{"compound": "fcc Ir", "space_group": "Fm-3m", "method": "r2SCAN", "electronic density of states near the Fermi level (within about 0.2 eV) [states/eV per atom]": 0.867, "mean carrier speed at the Fermi energy [10⁵ m/s]": 8.302, "Drude ħω_p (rms average over x, y and z) [eV]": 10.79, "product of resistivity and electron mean free path, averaged over directions [10⁻¹⁶ Ω m²]": 3.736, "experiment": "Ir (Fm-3m): product of resistivity and mean free path = 3.8 10⁻¹⁶ Ω m² (film, 295 K, by Fuchs' model, Fuchs-Sondheimer fit of resistivity against thickness)"}
{"compound": "hcp Cd", "system": "-0.8% strain applied along the [0001] axis", "method": "PBE", "electronic density of states near the Fermi level (within about 0.2 eV) [states/eV per atom]": 0.262, "mean carrier speed at the Fermi energy [10⁵ m/s]": 12.82, "Drude ħω_p (rms average over x, y and z) [eV]": 7.779, "ħω_p,ab [eV]": 7.627, "Drude plasma frequency for light polarized along c [eV]": 8.074, "product of resistivity and electron mean free path, averaged over directions [10⁻¹⁶ Ω m²]": 12.27}
{"compound": "trigonal CaSb2Zn2", "space_group": "P-3m1", "method": "PBE+D3(BJ)", "electronic density of states near the Fermi level (within about 0.2 eV) [states/eV per atom]": 0.043}
{"compound": "trigonal Sb2SrZn2", "space_group": "P-3m1", "system": "same cell size and shape as CaZn2Sb2", "method": "PBEsol", "electronic density of states near the Fermi level (within about 0.2 eV) [states/eV per atom]": 0.050}
{"compound": "rhombohedral AsGaInN", "space_group": "R3m", "method": "r2SCAN", "electronic density of states near the Fermi level (within about 0.2 eV) [states/eV per atom]": 0.225}
{"compound": "rock salt AsSc", "method": "PBEsol", "electronic density of states near the Fermi level (within about 0.2 eV) [states/eV per atom]": 0.139, "Drude ħω_p (rms average over x, y and z) [eV]": 3.126, "product of resistivity and electron mean free path, averaged over directions [10⁻¹⁶ Ω m²]": 37.44}
{"compound": "alpha-CTa2", "space_group": "P-3m1", "method": "PBE", "electronic density of states near the Fermi level (within about 0.2 eV) [states/eV per atom]": 0.239}
{"compound": "hexagonal RhTe", "space_group": "P63/mmc", "method": "PBEsol", "electronic density of states near the Fermi level (within about 0.2 eV) [states/eV per atom]": 0.633, "Drude ħω_p (rms average over x, y and z) [eV]": 5.829, "ħω_p,ab [eV]": 5.438, "Drude plasma frequency for light polarized along c [eV]": 6.541, "product of resistivity and electron mean free path, averaged over directions [10⁻¹⁶ Ω m²]": 10.05, "basal-plane resistivity scaling figure of merit (ρ0λ) [10⁻¹⁶ Ω m²]": 11.36}
{"compound": "orthorhombic AlSb", "space_group": "Pmmn", "method": "PBE", "remark": "doubtful: it relaxed to a cell whose proportions differ from the given one's by over 8%", "electronic density of states near the Fermi level (within about 0.2 eV) [states/eV per atom]": 0.427, "mean carrier speed at the Fermi energy [10⁵ m/s]": 8.762}
{"compound": "orthorhombic C3Hf2Zr", "space_group": "Immm", "method": "PBEsol", "electronic density of states near the Fermi level (within about 0.2 eV) [states/eV per atom]": 0.146, "modulus of rigidity (Hill average) [GPa]": 183.8, "VRH Young's modulus [GPa]": 442.4, "VRH Poisson's ratio": 0.203, "polycrystalline longitudinal sound velocity [km s⁻¹]": 6.755, "transverse acoustic velocity vT in polycrystalline form [km s⁻¹]": 4.122}
{"compound": "TaAgCuAl", "space_group": "P4mm", "method": "r2SCAN", "electronic density of states near the Fermi level (within about 0.2 eV) [states/eV per atom]": 0.285, "mean carrier speed at the Fermi energy [10⁵ m/s]": 6.685}
{"compound": "hexagonal Ag3Cu3Sn2", "space_group": "P-6m2", "method": "PBE", "electronic density of states near the Fermi level (within about 0.2 eV) [states/eV per atom]": 0.283}
{"compound": "face-centered cubic Zr", "method": "optB88-vdW", "electronic density of states near the Fermi level (within about 0.2 eV) [states/eV per atom]": 1.467, "mean carrier speed at the Fermi energy [10⁵ m/s]": 5.070}
{"compound": "L10 AuCu", "method": "PBEsol", "electronic density of states near the Fermi level (within about 0.2 eV) [states/eV per atom]": 0.306, "mean carrier speed at the Fermi energy [10⁵ m/s]": 10.71, "modulus of rigidity (Hill average) [GPa]": 37.74, "VRH Young's modulus [GPa]": 105.5, "elastic stiffness c11 [GPa]": 206.8, "elastic stiffness c12 [GPa]": 148.6, "experiment": "AuCu (fcc, Fm-3m): Young's modulus = 102.97 GPa (polycrystal)"}
{"compound": "trigonal Al2CNTi4", "space_group": "P-3m1", "method": "PBEsol", "electronic density of states near the Fermi level (within about 0.2 eV) [states/eV per atom]": 0.444}
{"compound": "AlB2-type B2Sc", "space_group": "P6/mmm", "system": "[11-20]–[1-100] shear strain: +0.75%", "method": "r2SCAN", "electronic density of states near the Fermi level (within about 0.2 eV) [states/eV per atom]": 0.281, "mean carrier speed at the Fermi energy [10⁵ m/s]": 6.306, "Drude ħω_p (rms average over x, y and z) [eV]": 5.605, "product of resistivity and electron mean free path, averaged over directions [10⁻¹⁶ Ω m²]": 10.45, "E_strained − E_unstrained [meV atom⁻¹]": 0.415, "shear stress σs [GPa]": 1.760}
{"compound": "In", "space_group": "I4/mmm", "system": "+2.4% uniaxial strain along [100], other dimensions held", "method": "PBEsol", "electronic density of states near the Fermi level (within about 0.2 eV) [states/eV per atom]": 0.452, "mean carrier speed at the Fermi energy [10⁵ m/s]": 14.78, "Drude ħω_p (rms average over x, y and z) [eV]": 10.56, "product of resistivity and electron mean free path, averaged over directions [10⁻¹⁶ Ω m²]": 7.004, "uniaxial tensile stress (negative in compression) [GPa]": 1.025, "experiment": "unstrained In (I4/mmm): plasma energy = 10.9 eV (unrestricted Drude plus two-Lorentz fit)"}
{"compound": "B2 AlCo", "space_group": "Pm-3m", "method": "r2SCAN", "electronic density of states near the Fermi level (within about 0.2 eV) [states/eV per atom]": 0.348}
{"compound": "B2 PdCu", "space_group": "Pm-3m", "method": "LDA", "remark": "doubtful", "electronic density of states near the Fermi level (within about 0.2 eV) [states/eV per atom]": 0.732}
{"compound": "rock-salt ZrN", "space_group": "Fm-3m", "method": "PBE", "electronic density of states near the Fermi level (within about 0.2 eV) [states/eV per atom]": 0.327, "mean carrier speed at the Fermi energy [10⁵ m/s]": 10.32, "Drude ħω_p (rms average over x, y and z) [eV]": 8.905, "product of resistivity and electron mean free path, averaged over directions [10⁻¹⁶ Ω m²]": 6.542, "experiment": "ZrN (Fm-3m): plasma energy = 8.08 eV (film, Drude-Lorentz fit to a published dielectric function)"}
{"compound": "tetragonal HfN3Nb2", "space_group": "I4/mmm", "system": "same cell size and shape as HfZr2N3", "method": "PW91", "electronic density of states near the Fermi level (within about 0.2 eV) [states/eV per atom]": 0.408}
{"compound": "tetragonal CuNiSn", "space_group": "I4mm", "method": "PBE", "electronic density of states near the Fermi level (within about 0.2 eV) [states/eV per atom]": 0.383, "mean carrier speed at the Fermi energy [10⁵ m/s]": 7.255}
{"compound": "Zr2Ag", "space_group": "I4/mmm", "system": "+1.5% biaxial strain in the (001) plane, other dimensions held", "method": "LDA (VWN)", "electronic density of states near the Fermi level (within about 0.2 eV) [states/eV per atom]": 0.617, "mean carrier speed at the Fermi energy [10⁵ m/s]": 4.092}
{"compound": "orthorhombic C2LaNi", "space_group": "Amm2", "method": "r2SCAN", "electronic density of states near the Fermi level (within about 0.2 eV) [states/eV per atom]": 0.469, "mean carrier speed at the Fermi energy [10⁵ m/s]": 3.099, "Drude ħω_p (rms average over x, y and z) [eV]": 3.244, "product of resistivity and electron mean free path, averaged over directions [10⁻¹⁶ Ω m²]": 16.12}